First-principles data

formula	space group	case	theory	remark	result	experiment
InGa2TeSe2	#1	-	HSE06+D3(BJ)	-	theoretical largest spacing between adjacent energy levels near the Fermi level 1.258 eV; theoretical E_gap (HOMO-LUMO) 1.258 eV	-
Cd2SnPbP4	#82	-	MS1	-	ΔEf 0.01 eV per atom	-
SrLuCuSe3	#63	Te_{Se} (5-fold site), 1 in every 18 substituted	DFT-HSE06	-	substitutional energy 0.78 eV	-
Cu2SnS2Se	#36	(110) face, 17.3 Å thick film	optB86b-vdW	-	valence band maximum below the vacuum level 5.07 eV	-
ZnAl2O4	Cmcm	-	DFT-PBEsol	-	ΔEf -2.57 eV per atom	ZnAl2O4 (gahnite, Fd-3m): formation enthalpy -493.6 kcal/mol (298 K)
Sc6ZrS8	Fm-3m	neutral Sc vacancy, 30-atom cell, from the pure elements	DFT-HSE06	doubtful: it includes the strain energy of another functional's geometry	formation energy 1.48 eV	-
B2 TiRu	-	-	PET-OMAD-S (machine-learned potential)	-	ΔEf -0.75 eV per atom	formation enthalpy -154 kJ/mol, or -0.7981 eV/atom (calorimetry)
SeS	#19	Cl_{Se} (site 2 of 2), 1 in every 16 substituted	r2SCAN+D3(BJ)	-	length of lattice vector a 6.849 angstrom; cell length b 7.358 angstrom; length of lattice vector c 8.475 angstrom; mean dopant–neighbour distance over the 2 closest atoms 2.621 angstrom; lattice volume change on a per-atom basis 0.945 %	-